Calculated properties

When silicon ditelluride (P-3m1) is calculated with DFT-LDA, the density of states within about 0.2 eV of the Fermi energy is 0.488 states/eV per atom and the mean carrier speed at the Fermi energy is 5.546 10⁵ m/s.

We ran WC on the (11-20) surface of hcp Ag (P63/mmc) (5.9 Å film) (remark: doubtful: it includes the strain energy of another functional's geometry) and found that its E_surf is 1.14 J m-2. In experiments on Ag (Fm-3m), the mean surface energy is 1.14 J/m².

We ran PET-OMat-S+D3(BJ) (machine-learned potential) on a neutral H interstitial in Ga4As3Sb (Amm2) (32-atom cell, from the pure elements) and found that its formation enthalpy is 1.10 eV.

We ran GGA-PBEsol on Zn2CdF2Br4 (I4/mmm) and found that its E_f is -1.26 eV per atom.

When As at the Si position (As_Si) (next to 2 Co and 2 Ni) in NiCo3Si8 (P-1) (1/24 substitution) is calculated with r2SCAN meta-GGA, the density of states within about 0.4 eV of the Fermi energy is 0.227 states/eV per atom.

We ran rev-vdW-DF2 on GeBi2Te4 (R-3m) and found that its lattice parameter a is 4.361 Å, its c is 41.34 Å, its ρ is 7.325 g/cm³, its ⟨dNN⟩ is 3.048 Å and its mean interlayer spacing ⟨d⟩ is 13.78 Å. As measured, it has a = 4.324, c = 41.38 Å (hexagonal) and a density of 7.54 g/cm³ (hexagonal, experimental density).

We ran GGA-PBE on the (010) face of GaCuSeTe (Cc) (4.2 Å slab) and found that its ionization potential is 5.25 eV.

We ran HSE03 on a freestanding sheet of PtZrSn2S8 and found that its CBM depth below vacuum is 5.22 eV.

We ran GGA-PBE on Sb at the Te position (Sb_Te) (next to 6 Pb) in Pb3EuTe4 (Pm-3m) (with 25% antimony) (remark: doubtful) and found that its total spin moment per cell is 6.467 Bohr magnetons and its maximum local spin moment is 6.510 Bohr magnetons.

We ran HSEsol on the (010) face of In2YN3 (Immm) (9.7 Å slab) and found that its theoretical min. direct gap is 1.181 eV.

When the (100) face of CdPt2Sr2 (Immm) (9.1 Å slab) is calculated with GGA-PBE, the electron work function is 2.85 eV.

We ran GGA-PBE on h-BN-type magnesium oxide and found that its volume per atom is 11.3 Å3/atom. As measured, MgO (Fm-3m) has a volume of 9.35 Å³/atom (300 K, diffraction).

We ran GGA-PBE on the (110) face of Cu3Ni2Co (Pmmm) (8.2 Å slab) and found that its electron work function is 4.91 eV.

When a (001) surface slab of tin (thickness of about 9 Å, with substitution of the outermost Sn by Bi) is calculated with GGA-PBEsol, the density of states within about 0.2 eV of the Fermi energy is 0.556 states/eV per atom.

When the (001) face of CoIr (C2/m) (12.9 Å slab) is calculated with MACE-MPA-0 (machine-learned potential), the E_surf is 2.75 J m-2.

When the (111) face of face-centered cubic rhodium (8.8 Å slab) is calculated with vdW-DF-C09, the E_surf is 2.82 J m-2.

When ZnCuMgO3 (P3m1) is calculated with GGA-PBEsol, the density of states within about 0.2 eV of the Fermi energy is 0.528 states/eV per atom, the degree of spin polarisation around EF is -35.27 % and the maximum local spin moment is 0.247 Bohr magnetons.

We ran GGA-PBE on a substitutional Si atom (Si_Ge) in simple cubic germanium (1/32 substitution) and found that its density of states within about 0.4 eV of the Fermi energy is 0.478 states/eV per atom.

We ran r²SCAN+rVV10 on a freestanding sheet of Pb3CdO4 (P4mm) (2-layer slab) and found that its theoretical Eg is 1.54 eV.

When the (100) face of GeSi3 (P2/m) (hydrogen-terminated film, 19.2 Å thick) is calculated with optB88-vdW, the CBM depth below vacuum is 4.09 eV.

We ran SevenNet-0 (machine-learned potential) on a neutral missing O atom (V_O) in rutile (titanium dioxide) (24-atom supercell, O-rich conditions) and found that its formation enthalpy is 4.22 eV.

When a (110) surface slab of niobium (thickness of about 12 Å, with substitution of the outermost Nb by Fe) is calculated with WC, the theoretical Eg is 0.00 eV.

When the (110) surface of Li2AuGa (F-43m) (8.7 Å film) is calculated with optB88-vdW, the density of states within about 0.2 eV of the Fermi energy is 0.305 states/eV per atom.

We ran DFT-LDA on the (110) surface of TaC (F-43m) (11.8 Å film) and found that its density of states within about 0.2 eV of the Fermi energy is 0.402 states/eV per atom.